Simulation summary

Compound & Symmetry & Functional & Result & measured \\
\hline
silver gallium oxide (AgGaO$_{2}$) & P$\bar{4}$m2 & HSE06 & computed least direct gap 1.72 eV; computed band gap with spin-orbit coupling 1.63 eV & AgGaO2 (α, delafossite, R-3m): band gap = 2.38 eV; AgGaO2 (β, cristobalite structure, Pna21): band gap = 2.18 eV \\
barium tungsten selenide (BaWSe$_{4}$) & Pnma & HSE06 & computed least direct gap 1.75 eV; computed band gap with spin-orbit coupling 1.61 eV; density 5.33 g/cm³; energy above competing phases 174 meV/atom & - \\
Be$_{4}$MgTeSe$_{4}$ & Cc & HSE06 & computed least direct gap 4.19 eV; computed band gap with spin-orbit coupling 3.75 eV & - \\
PtGe3O8 & C2/m & PBEsol & computed least direct gap 1.73 eV & - \\
MgIn2Te4 & I-4 & HSE06 & computed least direct gap 2.02 eV & - \\
PdPt3Sn4S4 & P-1 & HSE06 & computed least direct gap 1.09 eV; computed band gap with spin-orbit coupling 0.94 eV & - \\
Sr2AgTcO6 & P21/c & HSE06 & computed least direct gap 1.36 eV; computed band gap with spin-orbit coupling 1.33 eV & - \\
Pb2ZrTiO6 & P4mm & HSE06 & computed least direct gap 3.94 eV & - \\
rhombohedral ZrPbO$_{3}$ & R3c & HSE06 & computed least direct gap 4.13 eV; computed band gap with spin-orbit coupling 3.85 eV & - \\
magnesium zinc oxide (MgZn$_{3}$O$_{4}$) & Pmc2$_{1}$ & r²SCANh & computed least direct gap 2.70 eV; density 5.03 g/cm³; energy above competing phases 27 meV/atom & MgZn3O4 (alloy, P63mc): band gap = 3.83 eV (film, optical absorption) \\
InAlSi2Se4S2 & C2 & HSE06 & computed least direct gap 2.69 eV & - \\
Ge$_{4}$Se$_{3}$S & P6$_{3}$mc & HSE06 & computed least direct gap 0.35 eV; computed band gap with spin-orbit coupling 0.34 eV & GeS0.25Se0.75 (alloy, Pnma): band gap = 1.27 eV (nanostructure, diffuse reflectance) \\
Ta$_{2}$Cs$_{3}$As$_{4}$O$_{12}$I & R$\bar{3}$ & HSE06 & computed least direct gap 4.64 eV; computed band gap with spin-orbit coupling 4.33 eV & - \\
lanthanum scandium selenide (LaScSe$_{3}$) & Pnma & HSE06 & computed least direct gap 2.25 eV; computed band gap with spin-orbit coupling 2.13 eV; density 5.41 g/cm³; energy above competing phases -5 meV/atom & - \\
potassium thallium telluride (KTlTe$_{2}$) & I4/mcm & HSE06 & computed least direct gap 0.96 eV; computed band gap with spin-orbit coupling 0.41 eV & - \\
Zn$_{2}$PCl & P2$_{1}$2$_{1}$2$_{1}$ & HSE06 & computed least direct gap 3.18 eV; density 3.40 g/cm³; energy above competing phases 9 meV/atom & - \\